Calculated properties

Compound; Space group; Case; Method; Remark; Bulk modulus B [GPa]; observed
W2Cu5Pt7Pd2; I-42m; -; EAM (force field); -; 217; -
ordered YSc0.5Al0.5N2; C2/m; -; DFT-PBEsol; -; 189; -
AuPd4In; Cmmm; -; DFT-r2SCAN; -; 162; -
H4MnBi3NS6; R3; -; DFT-PBEsol; -; 28; -
Y3In2N5; Immm; -; DFT-PBEsol; -; 168; -
CeZnGe; P63/mmc; -; SevenNet-l3i5 (machine-learned potential); -; 66; -
SrGeS3; Pm-3m; -; DFT-r2SCAN; -; 68; -
HfWS2Se2; P-3m1; -; rVV10; -; 42; -
Zr3O; P6322; -; DFT-PBEsol; -; 144; -
Cu2Ni; Cmcm; -; DFT-PBEsol; -; 190; -
CdInBiTe; R3m; using the CdInSbTe cell parameters; SevenNet-0+D3(BJ) (machine-learned potential); -; 47; -
ScAsTe; P4/nmm; -; DFT-r2SCAN; -; 71; -
Co2Ni3; Immm; -; PET-OMat-S (machine-learned potential); -; 191; -
Mg2Y3Tl; P-3m1; -; DFT-r2SCAN; -; 51; -
Sn2Si4C3Ge3; Pmm2; -; MACE-MPA-0 (machine-learned potential); -; 98; -
VCo3; I4/mmm; -; MACE-MPA-0 (machine-learned potential); -; 221; -
CaAgTeCl; R-3m; -; PET-MAD-S 1.6+D3(BJ) (machine-learned potential); -; 47; -
CdFe2O4; Imma; -; HSE03; -; 176; -
CsCl-type CaHg; Pm-3m; -; DFT-r2SCAN; -; 42; -
Cd4Sn2STe5; P3m1; -; DFT-PBEsol; -; 56; -
ordered Sn0.5Ge0.5S; P4/mmm; -; DFT-r2SCAN; -; 61; -
MgSnF6; P312; -; PET-MAD-S 1.6 (machine-learned potential); -; 54; -
C6H12Bi2O8; P-1; -; MACE-MPA-0+D3(BJ) (machine-learned potential); doubtful: it relaxed to a cell whose proportions differ from the given one's by over 8%; 14; -
Ca4CdPb2; R-3m; -; PET-MAD-S 1.6 (machine-learned potential); -; 33; -
inverse Heusler Ti2FeGa; F-43m; -; DFT-PBEsol; -; 162; -
triniobium aluminide; P4/mmm; -; MACE-MPA-0 (machine-learned potential); -; 160; Nb3Al (Pm-3n): bulk modulus = 177 GPa (powder)
BaRuGeO6; P312; -; SevenNet-l3i5 (machine-learned potential); -; 83; -
Co2CuAl3; P3m1; -; EAM (force field); -; 81; -
CaPb2S3; I4/mmm; -; DFT-PBEsol; -; 60; -
Hg4S3Se; P-4m2; -; N12; -; 53; -
W4AuGeC2; P-6m2; on the lattice of Cr4AuGeC2; SevenNet-0 (machine-learned potential); -; 667; -
Pt5AuP; P4/mmm; -; DFT-PBEsol; -; 247; -